{"formula": "HfZrNb₂N₄", "sg": "Pmm2", "case": "(001) biaxial strain, ε = -1%", "xc": "GGA-PBEsol", "DOS near E_F (about ±0.2 eV) [states/eV per atom]": 0.421, "strain energy [meV per atom]": 4.480, "average in-plane stress (σ_xx + σ_yy)/2 (tensile > 0) [GPa]": -6.439}
{"formula": "Pb₂TiSnO₆", "sg": "Pmm2", "case": "(001) biaxial strain, ε = +1.2%", "xc": "DFT-LDA", "computed lowest direct bandgap [eV]": 1.876}
{"formula": "B₄P₂AsSb", "sg": "Pmm2", "case": "+1% [001] uniaxial strain", "xc": "PBEsol0", "computed band gap E_g [eV]": 1.99}
{"formula": "2H-WSe₂", "sg": "P6₃/mmc", "case": "+1.6% [11̄00] uniaxial strain", "experiment": "unstrained WSe2 (2H, P63/mmc): band gap 1.2 eV", "xc": "B3PW91", "computed band gap E_g [eV]": 1.77}
{"formula": "4H-SiC", "sg": "P63mc", "case": "+1.5% biaxial strain in the (0001) plane", "experiment": "unstrained SiC (3C, F-43m): smallest direct gap 6.0 eV (298 K)", "xc": "GGA-PBE", "computed lowest direct bandgap [eV]": 3.339}
{"formula": "Co₆SnGeSi", "sg": "P6̄", "xc": "MACE-MPA-0 (machine-learned potential)", "bulk modulus [GPa]": 155}
{"formula": "Al₂PSb", "sg": "R3m", "xc": "PET-OMAD-S (machine-learned potential)", "volume [A^3/atom]": 24.5}
{"formula": "Mg₂Cd₂SeTe₃", "sg": "Fmm2", "xc": "GGA-PBEsol", "computed band gap E_g [eV]": 1.34}
{"formula": "α-CoSO₄", "xc": "HSE", "computed band gap E_g [eV]": 4.73}
{"formula": "LiAu2", "sg": "P6/mmm", "xc": "PET-OMat-S (machine-learned potential)", "elastic stiffness constant C11 [GPa]": 106.8, "elastic stiffness constant C12 [GPa]": 113.0, "elastic stiffness constant C13 [GPa]": 28.10, "elastic stiffness constant C33 [GPa]": 189.0, "elastic stiffness constant C44 [GPa]": -1.03}
{"formula": "CuSbOSe", "sg": "R3m", "xc": "GGA-PBEsol", "computed lowest direct bandgap [eV]": 1.037}
{"formula": "defect pyrochlore AgTaO₃", "xc": "GGA-PBE", "bulk modulus [GPa]": 127}
{"formula": "Ni4Cd3Si3", "sg": "Pm", "case": "+0.8% biaxial strain in the (100) plane", "xc": "GGA-PBEsol", "cell length a [Å]": 5.416, "lattice constant b [Å]": 3.916, "c-axis length [Å]": 6.872, "density [g/cm^3]": 7.476, "mean nearest-neighbor separation [Å]": 2.399, "d_min(Cd–first shell) [Å]": 2.611}
{"formula": "NaLaGe₂O₆", "sg": "I4̄2m", "xc": "GGA-PBEsol", "remark": "doubtful", "hole effective mass m_h* harmonically averaged over directions [m_0]": 1.702}
{"formula": "CrB-type YGe", "xc": "GGA-PBEsol", "remark": "doubtful: it includes the strain energy of another functional's geometry", "heat of formation [eV/atom]": -0.96}
{"formula": "WMoO₄", "sg": "P6̄m2", "xc": "optB88-vdW", "hole effective mass m_h* harmonically averaged over directions [m_0]": 0.497, "G_VRH [GPa]": 64.34, "VRH-averaged elastic modulus E [GPa]": 163.8, "elastic stiffness constant C11 [GPa]": 498.0, "elastic stiffness constant C12 [GPa]": 178.1}